Simulation summary

Calculations on Mn3InC (Pm-3m) (spins ferromagnetic) with r2SCAN yield a magnetization M of 1.72 μ_B/atom.

Measurements on KMnP (P4/nmm) at ambient pressure find a volume of 22.77 Å³/atom (diffraction). With PET-OMat-S (machine-learned potential), we obtain for KMnP (No. 129) (at 8 GPa) (remark: not the ground state) a mean atomic volume of 17.5 Å3/atom.